Calculated properties

Ce1 I5 La1 (space group P21/m) by r²SCAN+rVV10 -> calculated energy gap 0.26 eV
barium diselenide (space group C2/c) by GW (G₀W₀@r²SCAN) -> calculated energy gap 2.21 eV
C16H12Ag2N8 (space group P-1) by HSE -> calculated energy gap 3.58 eV
Hg2Ni2OF6 (space group Fd-3m) by HSE -> calculated energy gap 2.10 eV
As1 Mn1 Rb1 (space group P4/nmm) by HSE -> calculated energy gap 1.71 eV
Be1 Cl6 Sb1 Tl1 (space group P3) by HSE -> calculated energy gap 4.75 eV
Ag2 Sr3 (space group P4/mbm) by r²SCAN -> calculated energy gap 0.00 eV
cubic cesium hexabromostannate(IV) by HSE -> calculated energy gap 2.36 eV
KBC4N4 (space group I41/a) by r²SCAN -> calculated energy gap 6.69 eV
Ag3 Br6 I2 Os1 (space group C2/m) by r²SCAN+rVV10 -> calculated energy gap 0.00 eV
RbNaPdAs (space group P21/m) by HSE -> calculated energy gap 0.00 eV
Al1 Mg5 (space group P-62m) by r²SCAN -> calculated energy gap 0.00 eV
C7H8N2OS2 (space group P-1) by r²SCAN+rVV10 -> calculated energy gap 1.94 eV
La5RuSe4 (space group I4/m) by r²SCAN+rVV10 -> calculated energy gap 0.00 eV
Ba1 Sn2 Y1 (space group P4/mmm) by r²SCAN -> calculated energy gap 0.00 eV
Bi1 O9 V3 (space group C2221) by HSE -> calculated energy gap 4.00 eV
F4 Fe1 Ge1 (space group C2/c) by HSE -> calculated energy gap 3.62 eV
Ag3 Cd4 F12 Rb1 (space group Im-3) by HSE -> calculated energy gap 3.04 eV
ordered FrBr0.375Cl0.625 (space group R-3m) by r²SCAN+rVV10 -> calculated energy gap 4.51 eV
Gd1 S1 Se2 (space group Cmcm) by HSE -> calculated energy gap 0.00 eV
Ni9 Sr2 Y1 (space group R-3m) by r²SCAN -> calculated energy gap 0.00 eV
Co2 Fe1 Ti1 (space group Fm-3m) by HSE -> calculated energy gap 0.00 eV
Ca4 O5 Zn1 (space group I4) by HSE -> calculated energy gap 4.88 eV
RbTi2OSe2 (space group P4/mmm) by HSE -> calculated energy gap 0.00 eV
Fe1 Ir1 Rh1 Ta1 (space group I-4m2) by r²SCAN -> calculated energy gap 0.00 eV
Al1 Am3 Fe1 S7 (space group P63) by r²SCAN -> calculated energy gap 0.00 eV
Bi1 Cs4 Na2 Sb1 (space group P-6m2) by HSE -> calculated energy gap 0.80 eV
Mg2InTi3S8 (space group R-3m) by r²SCAN -> calculated energy gap 0.00 eV
Ca3 Pu1 Te4 (space group P4/mmm) by r²SCAN+rVV10 -> calculated energy gap 0.00 eV
kesterite-type CZGeSe by HSE -> calculated energy gap 1.05 eV; vs experiment: band gap 1.38 eV (powder, diffuse reflectance)
Ca2CdSnBr8 (space group P2/m) by HSE -> calculated energy gap 3.48 eV
Li1 N1 (space group Immm) by HSE -> calculated energy gap 0.00 eV